CuAuAl2Se4 in I-4 was studied in HSEsol, where its calculated lowest direct bandgap equals 1.672 eV.
Ru4Ag2CuNi5 in Cm (Cm order with 44% unlike pairs) was studied in HSE, where its net spin moment equals 1.05 μ_B/atom.
Within WC, B2 YPd (remark: doubtful: it includes the strain energy of another functional's geometry) is found to have a total-energy difference E − E_Cmcm of 33.21 meV per atom.
Mo1 Ru1 Ta6 W4 in Imm2, #44 was studied in SevenNet-l3i5 (machine-learned potential), where its atomic volume equals 16.9 Å³ per atom.
Within r²SCAN+D3(BJ), oxammite (C₂H₁₀N₂O₅) (under an applied pressure of 2 GPa) is found to have a CBM effective mass of 1.68 mₑ.
Ba1 Ca1 Hf2 O6 in Pmm2, #25 was studied in r²SCAN (remark: doubtful), where its direction-averaged hole mass mh (harmonic mean) equals 1.589 mₑ.
Within HSE, C6 Hf1 Si4 Ta1 in Cm, #8 is found to have a density of states within about 0.4 eV of the Fermi energy of 0.223 states/eV per atom.
Ag1 Al5 Cu1 Pt1 in P4mm, #99 (uniaxially strained by +1.5% along [001], zero transverse strain) was studied in r²SCAN, where its density of states within about 0.2 eV of the Fermi energy equals 0.276 states/eV per atom, its ΔE vs. the undeformed cell equals 1.921 meV per atom and its σ_uniaxial (tensile > 0) equals 2.546 GPa.
Hf1 K1 O6 Ti1 Y1 in F4̄3m, #216 (under an applied pressure of 4 GPa) was studied in HSE, where its calculated lowest direct bandgap equals 3.854 eV and its direction-averaged hole mass mh (harmonic mean) equals 1.126 mₑ.
Within HSE, Al4 As2 Cd1 P2 S1 in Pm, #6 is found to have a calculated lowest direct bandgap of 2.345 eV.
ordered Nb₀.₈Ta₀.₂C in I4/m, #87 was studied in r²SCAN, where its mass density equals 9.062 g/cm^3, its average nearest-neighbor distance equals 2.230 angstrom, its unit-cell edge length a equals 7.081 angstrom, its c equals 4.477 angstrom and its mean distance between the niobium site and the 6 closest atoms equals 2.242 angstrom.
Within WC, rock-salt CdS in Fm-3m (at 7.5 GPa) is found to have an atomic volume of 18.3 Å³ per atom. Experiment gives CdS (F-43m) at ambient pressure a volume of 24.81 Å³/atom (diffraction).
Ba2 Ge1 Mg2 Si1 in Pmc2₁, #26 was studied in B3LYP (remark: doubtful: the result may have an error that comes from the set-up or the analysis), where its energy at which optical absorption first reaches 10 per micrometre equals 1.277 eV.
Pt1 S3 Se3 Sn2 in P3m1, #156 ([11̄00] axis strained uniaxially by -0.5%) was studied in r²SCAN+D3(BJ), where its atomic volume equals 22.9 Å³ per atom.
Within PET-OMat-S (machine-learned potential), WNi8 in I4/mmm is found to have a ΔHf of -0.07 eV per atom.
Within GGA-PBEsol, Hg1 Mg6 S2 Te8 Zn3 in Cm, #8 ((100) biaxial strain, ε = +2%) is found to have an atomic volume of 30.4 Å³ per atom.